Computed values

With rVV10, we obtain for 2H-WSe2 ((0001) in-plane biaxial strain of +3%) (remark: without LO-TO splitting) a highest phonon wavenumber at q = 0 (without LO–TO splitting) of 279 1/cm. As measured, unstrained WSe2 (P63/mmc) has a highest zone-centre phonon of 310 cm⁻¹ (resonant Raman scattering).

With LDA, we obtain for HfNi2Si2 (I4/mmm, #139) (remark: without LO-TO splitting) a highest phonon wavenumber at q = 0 (without LO–TO splitting) of 543 1/cm.

With r²SCAN, we obtain for CaAu4P2 (R-3m, #166) (remark: without LO-TO splitting) a highest phonon wavenumber at q = 0 (without LO–TO splitting) of 226 1/cm.

Calculations on Hf2AlN (Immm, #71) with HSE (remark: without LO-TO splitting) yield a highest phonon wavenumber at q = 0 (without LO–TO splitting) of 686 1/cm.

Calculations on ZnTiO3 (P-1, #2) with GGA-PBEsol (remark: without LO-TO splitting) yield a highest phonon wavenumber at q = 0 (without LO–TO splitting) of 840 1/cm.

Calculations on Ba2IrO6 (Fm-3m, #225) with GGA-PBEsol (remark: without LO-TO splitting) yield a highest phonon wavenumber at q = 0 (without LO–TO splitting) of 731 1/cm.

Calculations on ZnGa4P4S (R3m, #160) (ε_biax = +1.5% in the (11-20) plane, all other strains zero) with r²SCAN (remark: without LO-TO splitting) yield a highest phonon wavenumber at q = 0 (without LO–TO splitting) of 372 1/cm.

With GGA-PBEsol, we obtain for CoPdGe4 (R-3m, #166) ((0001) in-plane biaxial strain of -2%) (remark: without LO-TO splitting) a highest phonon wavenumber at q = 0 (without LO–TO splitting) of 240 1/cm.

Calculations on Ga2AlP3 (C222) with GGA-PBEsol (remark: without LO-TO splitting) yield a highest phonon wavenumber at q = 0 (without LO–TO splitting) of 444 1/cm.

Calculations on NbMoSeTe3 (P3m1, #156) ((0001) in-plane biaxial strain of +1.5%) with rVV10 (remark: without LO-TO splitting) yield a highest phonon wavenumber at q = 0 (without LO–TO splitting) of 257 1/cm.

With GGA-PBEsol, we obtain for CuSO4 (I-4) (remark: doubtful: the cells may be in different spin or electronic states, so their differences needn't come from the stated change; without LO-TO splitting) a highest phonon wavenumber at q = 0 (without LO–TO splitting) of 1029 1/cm. Experimentally, CuSO4 (Pnma) has a highest zone-centre phonon of 1195 cm⁻¹ (powder, Raman).

Calculations on ZrSi2C3 (Imm2, #44) with r²SCAN (remark: without LO-TO splitting) yield a highest phonon wavenumber at q = 0 (without LO–TO splitting) of 798 1/cm.

With GGA-PBEsol, we obtain for Nb4Rh4Ga2BiSb (I-4, #82) (using the Nb4Co4Ga2BiSb cell parameters) (remark: without LO-TO splitting) a highest phonon wavenumber at q = 0 (without LO–TO splitting) of 319 1/cm.

Calculations on V4Rh (I4/m, #87) with GGA-PBEsol (remark: without LO-TO splitting) yield a highest phonon wavenumber at q = 0 (without LO–TO splitting) of 313 1/cm.

With PET-OMAD-S (machine-learned potential), we obtain for TiZnSi (Cmcm, #63) (remark: without LO-TO splitting) a highest phonon wavenumber at q = 0 (without LO–TO splitting) of 404 1/cm.

With r²SCAN, we obtain for GeSi2 (P3m1, #156) (remark: without LO-TO splitting) a highest phonon wavenumber at q = 0 (without LO–TO splitting) of 497 1/cm.

Calculations on MgZnS2 (I-42d, #122) with GGA-PBEsol (remark: without LO-TO splitting) yield a highest phonon wavenumber at q = 0 (without LO–TO splitting) of 352 1/cm.

With r²SCAN, we obtain for Mg4Te3Se (Amm2) (remark: without LO-TO splitting) a highest phonon wavenumber at q = 0 (without LO–TO splitting) of 290 1/cm.

Calculations on Hg2Zn3S4Se (Imm2, #44) with Stillinger-Weber (force field) (remark: without LO-TO splitting) yield a highest phonon wavenumber at q = 0 (without LO–TO splitting) of 446 1/cm.

With r²SCAN, we obtain for HfZr2Pt3Sn3 (Amm2, #38) (using the HfZr2Pt3Zn3 cell parameters) (remark: without LO-TO splitting) a highest phonon wavenumber at q = 0 (without LO–TO splitting) of 251 1/cm.

With rVV10, we obtain for Re2S3Te (Pm, #6) (remark: without LO-TO splitting) a highest phonon wavenumber at q = 0 (without LO–TO splitting) of 376 1/cm.

With GGA-PBEsol, we obtain for chalcopyrite CuGaTe2 (remark: without LO-TO splitting) a highest phonon wavenumber at q = 0 (without LO–TO splitting) of 205 1/cm.

Calculations on Cd3ZnSe3Te (Cm, #8) with r²SCAN (remark: without LO-TO splitting) yield a highest phonon wavenumber at q = 0 (without LO–TO splitting) of 193 1/cm.

Calculations on ScCuTe2 (P-421m, #113) with r²SCAN (remark: without LO-TO splitting) yield a highest phonon wavenumber at q = 0 (without LO–TO splitting) of 236 1/cm.

With HSE03, we obtain for Si3CSn2 (Imm2, #44) (remark: without LO-TO splitting) a highest phonon wavenumber at q = 0 (without LO–TO splitting) of 537 1/cm.

Calculations on SrAuCuGe2 (I-4m2, #119) with GGA-PBEsol (remark: without LO-TO splitting) yield a highest phonon wavenumber at q = 0 (without LO–TO splitting) of 216 1/cm.

Calculations on tetragonal BaTiO3 (P4mm) (-1.6% biaxial strain in the (110) plane) with r²SCAN (remark: without LO-TO splitting) yield a highest phonon wavenumber at q = 0 (without LO–TO splitting) of 533 1/cm. Experiment gives unstrained BaTiO3 (tetragonal perovskite, P4mm) a highest zone-centre phonon of 520 cm⁻¹ (powder, 300 K, Raman spectroscopy).

With r2SCAN+D4, we obtain for CsKH2 (R3m, #160) (remark: without LO-TO splitting) a highest phonon wavenumber at q = 0 (without LO–TO splitting) of 773 1/cm.

Calculations on NaIn2Br3 (Immm) with BLYP (remark: without LO-TO splitting) yield a highest phonon wavenumber at q = 0 (without LO–TO splitting) of 115 1/cm.

With r²SCAN, we obtain for Pd2CuSn4 (R-3m, #166) (remark: without LO-TO splitting) a highest phonon wavenumber at q = 0 (without LO–TO splitting) of 214 1/cm.

With PET-OMAD-S (machine-learned potential), we obtain for Mg2Cd3ZnTe6 (C222) (remark: without LO-TO splitting) a highest phonon wavenumber at q = 0 (without LO–TO splitting) of 257 1/cm.

Calculations on Sr2Ge4Sb3As (Cm, #8) with PET-OMAD-S (machine-learned potential) (remark: without LO-TO splitting) yield a highest phonon wavenumber at q = 0 (without LO–TO splitting) of 183 1/cm.